DFT results

With LDA, we obtain for cubic In2LiPd in Fm-3m an energy of formation of -0.53 eV/atom.

Calculations on orthorhombic CuTi2B2 in Cmmm with PET-OMAD-S (machine-learned potential) yield an energy of formation of -0.72 eV/atom.

Calculations on tetragonal Cd4MgAgLa in P4/mmm with SOGGA yield an energy of formation of -0.12 eV/atom.

Calculations on orthorhombic GaAl2YN4 in Pmm2 with PET-OMAD-S (machine-learned potential) yield an energy of formation of -1.17 eV/atom.

With r2SCAN, we obtain for rhombohedral GaYO3 in R32 an energy of formation of -2.82 eV/atom.

Calculations on tetragonal NiNbSi in I4/mmm with TM (remark: doubtful: it includes the strain energy of another functional's geometry) yield an energy of formation of -0.81 eV/atom.

With LDA, we obtain for monoclinic PbLaO2Cl in P2_1/m (remark: doubtful: it includes the strain energy of another functional's geometry) an energy of formation of -2.61 eV/atom.

Calculations on monoclinic Sn2HfSe6 in C2/m with MACE-MPA-0 (machine-learned potential) (remark: doubtful: it includes the strain energy of another functional's geometry) yield an energy of formation of -0.65 eV/atom.

With LDA, we obtain for monoclinic AgYSr2Se4 in P2/m (remark: doubtful: it includes the strain energy of another functional's geometry) an energy of formation of -1.57 eV/atom.

Calculations on orthorhombic GaBNSb in Pmc2_1 with r2SCAN yield an energy of formation of -0.03 eV/atom.

Calculations on cubic BiLuBa2O6 in Fm-3m with MACE-MPA-0 (machine-learned potential) yield an energy of formation of -2.61 eV/atom.

With PBEsol, we obtain for rhombohedral SnMgTe2 in R-3m an energy of formation of -0.54 eV/atom.

With r2SCAN, we obtain for rhombohedral ordered NiSe0.25Te0.75 in R3m an energy of formation of -0.11 eV/atom.

With optB86b-vdW, we obtain for In4GaP4Bi in Imm2 an energy of formation of -0.12 eV/atom.

Calculations on trigonal RhAgS2 in P-3m1 with LDA (remark: doubtful: it includes the strain energy of another functional's geometry) yield an energy of formation of -0.35 eV/atom.

With PBEsol, we obtain for trigonal Mo2Si in P-3m1 an energy of formation of -0.09 eV/atom.

Calculations on Ga5P3As2 in R3m with LDA yield an energy of formation of -0.38 eV/atom.

Calculations on cubic NbAg3S4 in I-43m with r2SCAN+rVV10 yield an energy of formation of -0.49 eV/atom.

With PBEsol, we obtain for tetragonal Al2Cu2NiIrTi2 in P-4m2 an energy of formation of -0.57 eV/atom.

Calculations on monoclinic Cu2MgGeTeSe3 in Cm with HSE06 yield an energy of formation of -0.56 eV/atom.

With PBEsol, we obtain for hexagonal IrY in P6_3/mmc an energy of formation of -0.65 eV/atom. When IrY (Pm-3m) is measured, the formation enthalpy is -132 kJ/mol (powder, direct synthesis calorimetry at 1473 K).

Calculations on Hf2CoPtGe2 in P3m1 with r2SCAN yield an energy of formation of -0.75 eV/atom.

With HSE06, we obtain for monoclinic Al4NbTi3 in C2/m an energy of formation of -0.45 eV/atom.

With r2SCAN+D3(BJ), we obtain for trigonal CaRbSbI6 in P312 (remark: doubtful: it includes the strain energy of another functional's geometry) an energy of formation of -1.41 eV/atom.